Computed values

rhombohedral NaAg2ScCl6 (space group R-3), ε_[1-100] = +2%, uniaxial by DFT (r2SCAN) -> mean transverse strain ε_trans -0.697 %
Mg3PtZn2 (space group P4/mmm), on the lattice of Mg3PtAu2 by DFT (PBEsol) -> ρλ product along [001] 10.44 10⁻¹⁶ Ω m²
beta-TaNO (space group P21/c), (001) in-plane biaxial strain of +2%, no out-of-plane cell relaxation by vdW-DF2 -> energy difference ΔE with respect to the unstrained lattice 15.53 meV atom⁻¹, direction-averaged in-plane stress σ_ip (positive for tension) 10.44 GPa
Y2AgGa (space group P4/mmm), on the lattice of Y2CuGa by HISS -> theoretical band gap 0.00 eV
BeTe (space group F-43m) by PBEsol+D3(BJ) -> mean electronic dielectric constant ε_∞ 7.619, long-wavelength refractive index n_∞ averaged over polarisation directions 2.760, signed birefringence (n_ε − n_ω) 0.000 [experiment: electronic permittivity 7 (zinc blende, 298 K, infrared reflection), refractive index 2.65 (at 589 nm)]
monoclinic Cu2CdSiSTe2Se (space group Cm), shear strain of +2.4% between the [100] and [010] directions by evGW0@r²SCAN -> theoretical band gap 0.99 eV
MgCdTeS (space group Pm), +3.6% shear strain between [001] and [010] by DFT (r2SCAN) (remark: without LO-TO splitting) -> ω_max(Γ) 334 cm⁻¹
tetragonal Fe3SnAl2 (space group P4/mmm), cell parameters taken from Fe3GaAl2 by DFT (LDA) -> electronic DOS in a window of about ±0.2 eV centered on the Fermi energy 0.897 states/eV per atom, spin polarisation of the electronic states near the Fermi level -35.69 %, maximum spin magnetic moment on a single atom 0.570 Bohr magnetons
tetragonal NaLaHfO4 (space group P4/nmm), cell parameters taken from NaLaTiO4 by DFT (r2SCAN) -> mean nearest-neighbour distance 2.050 Å, average distance from the Hf site to its 5 nearest neighbors 1.957 Å
monoclinic Ag2H6P2IBr (space group Pm) by hybrid DFT (HSE06) -> theoretical minimum direct energy gap 3.453 eV
BeZnS2 (space group P3m1), -2% uniaxial strain along [1-100] by hybrid DFT (HSE06) -> theoretical band gap 3.98 eV
rock-salt CaO by DFT (r2SCAN) -> V/N 13.9 Å³ per atom [experiment: volume 13.95 Å³/atom (298 K, diffraction)]
hexagonal Ga3As2Sb (space group P63mc), cell parameters taken from Al3As2Sb by hybrid DFT (HSE06) -> theoretical minimum direct energy gap 0.259 eV
cubic LaYAuZn (space group F-43m) by DFT (LDA) -> ΔE_f -0.54 eV per atom
monoclinic RbAsCl2F2 (space group C2) by DD-RSH-CAM -> theoretical band gap 7.82 eV
Cd5SSe2Te2 (space group R3m) by PET-MAD-S 1.6 (machine-learned potential) -> G_VRH 27.42 GPa, Young's modulus (Voigt–Reuss–Hill average) 71.32 GPa, Hill-averaged Poisson ratio 0.300, polycrystalline P-wave velocity 3.740 km/s, transverse acoustic velocity v_T in polycrystalline form 1.997 km/s, θ_D from elastic constants 229.2 K